| Formula | Space group | Functional | Result | experiment |
|---|---|---|---|---|
| Sr2AlPbBi4 | Pmma | r2SCAN meta-GGA | D_calc 8.391 g/cc; mean nearest-neighbor separation 3.438 angstrom; cell length a 7.214 angstrom; lattice constant b 4.727 angstrom; c lattice constant 14.45 angstrom; average bond length from Pb to its 12 closest atoms 3.573 angstrom | - |
| ScMn3Ni6Cu6 | R3 | r2SCAN meta-GGA | D_calc 7.896 g/cc; mean nearest-neighbor separation 2.396 angstrom; cell length a 6.877 angstrom; c lattice constant 14.53 angstrom; average bond length from Sc to its 12 closest atoms 2.705 angstrom; average bond length from Mn to its 12 closest atoms 2.601 angstrom | - |
| LaCsTeS | #1 | HSE06 hybrid DFT | D_calc 4.680 g/cc; mean nearest-neighbor separation 3.156 angstrom; cell length a 7.852 angstrom; lattice constant b 7.867 angstrom; c lattice constant 8.990 angstrom; average bond length from S to its 3 closest atoms 2.915 angstrom | - |
| CdKRbCsF5 | #44 | r2SCAN meta-GGA | D_calc 4.234 g/cc; mean nearest-neighbor separation 2.435 angstrom; cell length a 4.392 angstrom; lattice constant b 6.475 angstrom; c lattice constant 12.82 angstrom; average bond length from K to its 7 closest atoms 2.773 angstrom | - |
| ordered Pt2Al1.5In1.5 | #8 | r2SCAN meta-GGA | D_calc 11.17 g/cc; mean nearest-neighbor separation 2.638 angstrom; cell length a 13.32 angstrom; lattice constant b 4.330 angstrom; c lattice constant 7.531 angstrom; interaxial angle β in the conventional cell 124.3 degrees | - |
| Bi2Ga2Pt4ZrHf3 | #5 | HSE06 hybrid DFT | D_calc 12.93 g/cc; mean nearest-neighbor separation 2.674 angstrom; cell length a 8.941 angstrom; lattice constant b 12.60 angstrom; c lattice constant 6.321 angstrom; interaxial angle β in the conventional cell 134.9 degrees | - |
| UWB4 | Cmmm | DFT (PBEsol) | D_calc 12.56 g/cc; mean nearest-neighbor separation 1.983 angstrom; cell length a 7.313 angstrom; lattice constant b 9.326 angstrom; c lattice constant 3.605 angstrom; average bond length from W to its 11 closest atoms 2.395 angstrom | - |
| Cu12PtNi3 | #229 | r2SCAN meta-GGA | D_calc 10.20 g/cc; mean nearest-neighbor separation 2.499 angstrom; cell length a 7.174 angstrom; average bond length from Pt to its 12 closest atoms 2.579 angstrom; average bond length from Ni to its 12 closest atoms 2.522 angstrom | - |
| Pb2TeSe | Pmma | DFT (PBEsol) | D_calc 8.198 g/cc; mean nearest-neighbor separation 3.161 angstrom; average bond length from Te to its 6 closest atoms 3.161 angstrom; average bond length from Se to its 6 closest atoms 3.161 angstrom | - |
| K4Cs2I5Br | #38 | r2SCAN meta-GGA | D_calc 3.212 g/cc; mean nearest-neighbor separation 3.500 angstrom; cell length a 7.360 angstrom; lattice constant b 7.359 angstrom; c lattice constant 21.70 angstrom; average bond length from Br to its 6 closest atoms 3.601 angstrom | - |
| ordered Al2Se0.5S2.5 | #8 | r2SCAN+D3(BJ) | D_calc 2.879 g/cc; mean nearest-neighbor separation 2.289 angstrom; cell length a 18.65 angstrom; lattice constant b 3.625 angstrom; c lattice constant 5.922 angstrom; interaxial angle β in the conventional cell 90.80 degrees | - |
| Pb8S2TeSe5 | #139 | HSE06 hybrid DFT | D_calc 7.924 g/cc; mean nearest-neighbor separation 3.024 angstrom; cell length a 6.186 angstrom; c lattice constant 24.58 angstrom; average bond length from Te to its 6 closest atoms 3.147 angstrom; average bond length from Se to its 6 closest atoms 3.089 angstrom | - |
| K2Na2PbO4 | C2/m | HSE06 hybrid DFT | D_calc 4.300 g/cc; mean nearest-neighbor separation 2.288 angstrom; cell length a 12.50 angstrom; lattice constant b 3.544 angstrom; c lattice constant 8.703 angstrom; interaxial angle β in the conventional cell 127.6 degrees | - |
| Sc3GaO | Cmcm | r2SCAN meta-GGA | D_calc 4.399 g/cc; mean nearest-neighbor separation 2.362 angstrom; cell length a 3.357 angstrom; lattice constant b 11.38 angstrom; c lattice constant 8.721 angstrom; average bond length from Sc to its 2 closest atoms 2.248 angstrom | - |
| Ga3AlBa2O8 | #143 | HSE06 hybrid DFT | D_calc 4.817 g/cc; mean nearest-neighbor separation 1.948 angstrom; cell length a 5.297 angstrom; c lattice constant 9.062 angstrom; average bond length from Al to its 4 closest atoms 1.751 angstrom; average bond length from Ga to its 4 closest atoms 1.829 angstrom | - |
| AgLiTl2I2Cl2 | #25 | HSE06 hybrid DFT | D_calc 5.328 g/cc; mean nearest-neighbor separation 2.833 angstrom; cell length a 4.362 angstrom; lattice constant b 5.612 angstrom; c lattice constant 10.80 angstrom; average I nearest-neighbor distance 3.070 angstrom | - |
| NbBa2Li3N4 | #15 | HSE06 hybrid DFT | D_calc 4.853 g/cc; mean nearest-neighbor separation 2.144 angstrom; cell length a 11.21 angstrom; lattice constant b 5.630 angstrom; c lattice constant 11.01 angstrom; interaxial angle β in the conventional cell 118.9 degrees | a = 11.296, b = 5.673, c = 11.347 Å (single crystal, 296 K, single-crystal X-ray diffraction, on the paper's own axes) |
| Zr2Pt2Te2SSe5 | Pm | r2SCAN+rVV10 | D_calc 7.075 g/cc; mean nearest-neighbor separation 2.603 angstrom; cell length a 6.539 angstrom; lattice constant b 3.782 angstrom; c lattice constant 11.91 angstrom; interaxial angle β in the conventional cell 91.27 degrees | - |
| V3SbRh12 | #229 | r2SCAN meta-GGA | D_calc 11.27 g/cc; mean nearest-neighbor separation 2.649 angstrom; cell length a 7.633 angstrom; average bond length from V to its 12 closest atoms 2.680 angstrom; average bond length from Sb to its 12 closest atoms 2.755 angstrom | - |
| Al3NiCuIrY3 | #174 | r2SCAN meta-GGA | D_calc 6.446 g/cc; mean nearest-neighbor separation 2.717 angstrom; cell length a 7.041 angstrom; c lattice constant 3.973 angstrom; average bond length from Ni to its 9 closest atoms 2.820 angstrom; average bond length from Cu to its 9 closest atoms 2.883 angstrom | - |
| ThNp3O4Se4 | I4mm | DFT (PBEsol) | D_calc 10.61 g/cc; mean nearest-neighbor separation 2.531 angstrom; cell length a 5.467 angstrom; c lattice constant 13.85 angstrom; average bond length from Np to its 4 closest atoms 2.293 angstrom; average bond length from Th to its 4 closest atoms 2.380 angstrom | - |
| Gd2Pd4SiGe3 | Amm2 | DFT (PBEsol) | D_calc 9.259 g/cc; mean nearest-neighbor separation 2.558 angstrom; cell length a 5.940 angstrom; lattice constant b 5.923 angstrom; c lattice constant 10.05 angstrom; average bond length from Si to its 5 closest atoms 2.402 angstrom | - |
| GaMgBi2 | P4/mmm | r2SCAN meta-GGA | D_calc 8.097 g/cc; mean nearest-neighbor separation 3.294 angstrom; average bond length from Bi to its 12 closest atoms 3.341 angstrom; average bond length from Mg to its 12 closest atoms 3.341 angstrom | - |
| Hg8Zn4Se6TeS5 | Cm | r2SCAN meta-GGA | D_calc 6.935 g/cc; mean nearest-neighbor separation 2.520 angstrom; cell length a 42.31 angstrom; lattice constant b 4.180 angstrom; c lattice constant 7.220 angstrom; interaxial angle β in the conventional cell 99.76 degrees | - |
| Ga8AsN7 | #225 | r2SCAN meta-GGA | D_calc 7.135 g/cc; mean nearest-neighbor separation 2.155 angstrom; cell length a 8.795 angstrom; average bond length from N to its 6 closest atoms 2.184 angstrom; average bond length from As to its 6 closest atoms 2.314 angstrom | - |
| Sc4Si3GeO14 | #1 | r2SCAN meta-GGA | D_calc 3.621 g/cc; mean nearest-neighbor separation 1.728 angstrom; cell length a 4.749 angstrom; lattice constant b 5.320 angstrom; c lattice constant 10.25 angstrom; average bond length from Si to its 4 closest atoms 1.629 angstrom | - |
| GaAlRu | #43 | HSE06 hybrid DFT | D_calc 7.970 g/cc; mean nearest-neighbor separation 2.555 angstrom; cell length a 4.694 angstrom; lattice constant b 8.722 angstrom; c lattice constant 8.051 angstrom; average bond length from Al to its 10 closest atoms 2.645 angstrom | - |
| Sc8As3PSe4 | #166 | r2SCAN meta-GGA | D_calc 4.764 g/cc; mean nearest-neighbor separation 2.683 angstrom; cell length a 7.689 angstrom; c lattice constant 19.02 angstrom; average bond length from As to its 6 closest atoms 2.678 angstrom; average bond length from P to its 6 closest atoms 2.627 angstrom | - |
| Zr3MoN6 | Cmc21 | HSE06 hybrid DFT | D_calc 6.125 g/cc; mean nearest-neighbor separation 1.969 angstrom; cell length a 8.545 angstrom; lattice constant b 10.88 angstrom; c lattice constant 5.289 angstrom; average bond length from Mo to its 4 closest atoms 1.840 angstrom | - |
| CrMo2Nb3C6 | #12 | DFT (PBEsol) | D_calc 7.766 g/cc; mean nearest-neighbor separation 2.166 angstrom; cell length a 12.31 angstrom; lattice constant b 2.960 angstrom; c lattice constant 7.590 angstrom; interaxial angle β in the conventional cell 113.1 degrees | - |
| NbMoHfTiO8 | P2 | r2SCAN meta-GGA | D_calc 5.810 g/cc; mean nearest-neighbor separation 1.972 angstrom; cell length a 5.550 angstrom; lattice constant b 5.553 angstrom; c lattice constant 5.711 angstrom; interaxial angle β in the conventional cell 118.1 degrees | - |
| NiMnCo6Fe8 | #69 | r2SCAN meta-GGA | D_calc 8.236 g/cc; mean nearest-neighbor separation 2.450 angstrom; cell length a 5.692 angstrom; lattice constant b 8.045 angstrom; c lattice constant 16.10 angstrom; average bond length from Ni to its 14 closest atoms 2.634 angstrom | - |